- rock-salt HfN in Fm-3m: PBEsol cell length a 4.497 Å, ρ_calc 14.06 g/cm3, average distance from each atom to its closest neighbor 2.248 Å [experimental value: a = 4.52 Å (experimental value quoted from Structure Reports), density = 13.8 g/cm³]
- ordered Ge0.75Si0.25O2 in P2/m, uniaxial strain ε = +1.6% along [001]: rigid-ion Morse (force field) volume per atom 9.2 A^3/atom
- aluminum scandium hafnium oxide AlScHf2O7 in C2: RPBE (remark: doubtful: it includes the strain energy of another functional's geometry) formation enthalpy -3.14 eV/atom
- cadmium vanadium oxide Cd2V2O7 in C2/m, -3.6% equibiaxial strain in (001): PBE computed energy band gap 2.33 eV
- ordered Sn0.1Ge0.9 in Imm2, at a pressure of 4 GPa: PET-OMAD-S (machine-learned potential) volume per atom 22.5 A^3/atom
- SnSi5C6 in P3m1, +1.5% equibiaxial strain in (0001): PET-OMat-S (machine-learned potential) volume per atom 11.7 A^3/atom
- intermetallic PtAu in R-3m: SevenNet-l3i5 (machine-learned potential) elastic stiffness constant C44 27.95 GPa, polycrystalline Poisson's ratio ν (Hill average) 0.403, isotropic aggregate VP 3.549 km s⁻¹, polycrystalline transverse sound velocity 1.433 km s⁻¹, θD from the mean sound velocity 188.6 K
- Sc2Ge2Te5 in P-3m1, +3% equibiaxial strain in (0001): rev-vdW-DF2 cell length a 4.294 Å, c 16.69 Å, ρ_calc 5.440 g/cm3, average distance from each atom to its closest neighbor 2.946 Å, shortest Te–X distance (X in the first shell) 2.866 Å, maximum first-shell bond length around tellurium 3.099 Å
- calcium nickel selenide CaNi2Se4 in Fd-3m: MACE-MPA-0 (machine-learned potential) G_VRH 9.68 GPa, Young's modulus E in the Hill approximation 27.56 GPa, elastic stiffness constant C11 63.33 GPa, elastic stiffness constant C12 59.28 GPa, elastic stiffness constant C44 23.44 GPa
- fluorite-type SiO2: HSE06@PBE computed direct band gap 3.596 eV [experimental value: SiO2 (P42/mnm): optical gap = 8.75 eV (single crystal, 290 K, optical absorption threshold)]
- CsRb2CoF6 in P-1: PBE+U net spin moment 0.40 μ_B/atom
- niobium tungsten silicide Nb4WSi5 in R-3m, with the lattice vectors of Hf4WSi5: r²SCAN+SOC DOS within ~0.2 eV of EF 0.670 states/eV per atom
- rhombohedral PbZrO3 in R3m: PBE volume per atom 15.0 A^3/atom [experimental value: PbZrO3 (Pbam): volume = 14.25 Å³/atom (300 K, diffraction)]
- klockmannite CuSe in P63/mmc, +3% biaxial strain in the (0001) plane: PBE DOS within ~0.4 eV of EF 0.399 states/eV per atom
- lithium cadmium cobalt fluoride LiCdCoF6 in P-31c, antiferromagnetic order between adjacent (0001) planes: LDA+U (remark: doubtful: it includes the strain energy of another functional's geometry) ΔE vs. the FM-initialized calculation -3.19 meV per Co atom
- hexagonal antiperovskite SbBa3N: PET-OMat-S (machine-learned potential) volume per atom 34.6 A^3/atom
- GaBAsSb in R3m: optB88-vdW formation enthalpy 0.22 eV/atom
- Ag3ClBr2 in P-3m1: RPBE G_VRH 5.51 GPa, Young's modulus E in the Hill approximation 15.55 GPa, elastic stiffness constant C11 35.83 GPa, elastic stiffness constant C12 24.68 GPa, elastic stiffness constant C13 26.51 GPa
- bismuth chromium oxide BiCrO3 in R32: PBE0 largest atomic spin magnetic moment 2.482 μ_B [experimental value: BiCrO3 (monoclinic distorted perovskite, C2/c): ordered moment = 2.55 μB (powder, for Cr, neutron diffraction)]
- scandium copper indium oxide ScCu3In2O6 in C2/m: WC CBM effective mass 0.59 m0
- B2 RuNb in Pm-3m: PBEsol (remark: without LO-TO splitting) top zone-centre optical mode 133 cm^-1
- 2H-GaP, uniaxial strain ε = +0.5% along [11-20]: GW (G0W0@PBE) computed energy band gap 2.04 eV [experimental value: GaP (P63mc): band gap = 2.19 eV (nanostructure, film, 10 K, photoluminescence excitation)]
- alpha-ZrNI in Pmmn: GLLB-SC computed energy band gap 2.62 eV
- CdMgTe2 in P3m1: PBE+D3(BJ) hole eff. mass (directional harmonic avg.) 0.316 m0
- Ti2TaVSi4 in Pmmm, +1.2% uniaxial strain along [100]: PBEsol DOS within ~0.2 eV of EF 0.582 states/eV per atom, elastic strain energy 0.915 meV atom⁻¹, applied uniaxial stress (σ > 0 for tension) 1.868 GPa
- chromium iodide CrI2 in P2_1, uniaxial strain ε = -1% along [100]: PBE+D3(BJ) volume per atom 31.3 A^3/atom [experimental value: unstrained CrI2 (Cmc21): volume = 33.43 Å³/atom (diffraction)]
- Cs3Cl2I in P-6m2: MACE-MPA-0 (machine-learned potential) elastic stiffness constant C44 4.38 GPa
- EuZn2PAs in P3m1: PBE cell length a 4.170 Å, c 6.943 Å, ρ_calc 6.170 g/cm3, average distance from each atom to its closest neighbor 2.604 Å, shortest As–X distance (X in the first shell) 2.526 Å, maximum first-shell bond length around arsenic 2.632 Å
- cubic perovskite PbSnO3: PBE computed energy band gap 1.44 eV [experimental value: PbSnO3 (Fd-3m): band gap = 2.8 eV (powder, UV-vis diffuse reflectance)]
- cobalt platinum nickel silicide CoPt2NiSi4 in Pm: PET-OMat-S (machine-learned potential) volume per atom 13.6 A^3/atom
- AlB2-type CaSi2 in P6/mmm: SevenNet-0 (machine-learned potential) formation enthalpy -0.33 eV/atom [experimental value: CaSi2 (6-layer polytype, R-3m): formation enthalpy = -113.4 kJ/mol (powder, 298 K, Knudsen effusion mass spectrometry and microbalance)]
- Zr2GeSiO8 in I-4, uniaxial strain ε = -2.4% along [001]: PBEsol cell length a 4.834 Å, c 10.25 Å, ρ_calc 5.700 g/cm3, average distance from each atom to its closest neighbor 1.791 Å, shortest Ge–X distance (X in the first shell) 1.770 Å, maximum first-shell bond length around germanium 1.770 Å